DFT results

r2SCAN+rVV10 predicts that C18H32N8O6PtS4 (P-1) has an average volume per atom of 9.7 Å³/atom.
r²SCAN predicts that TaMo (P4/nmm) has an average volume per atom of 16.7 Å³/atom.
r²SCAN predicts that NbAs (Pnma) has an average volume per atom of 18.1 Å³/atom. Measurements on NbAs (I41md) find a volume of 17.39 Å³/atom (diffraction).
r²SCAN gives Sc6SiP2S3 (C2/m) an average volume per atom of 18.6 Å³/atom.
r²SCAN gives V2ReSi (Ama2) an average volume per atom of 13.0 Å³/atom.
r2SCAN+rVV10 gives Ho2Te5 (Cmcm) an average volume per atom of 29.1 Å³/atom.
r²SCAN predicts that Sr3H5At (Cmcm) has an average volume per atom of 18.6 Å³/atom.
r²SCAN predicts that MnAu8In2 (Immm) has an average volume per atom of 18.8 Å³/atom.
r²SCAN gives Li3LuAs2 (P-3m1) an average volume per atom of 16.8 Å³/atom.
r2SCAN+rVV10 gives CuCoMnSe3 (P21/m) an average volume per atom of 19.9 Å³/atom.
r2SCAN+U predicts that Li4Cr3V3W2O16 (P1) has an average volume per atom of 10.2 Å³/atom.
r²SCAN predicts that Ni6GaAl5 (Cmmm) has an average volume per atom of 11.8 Å³/atom.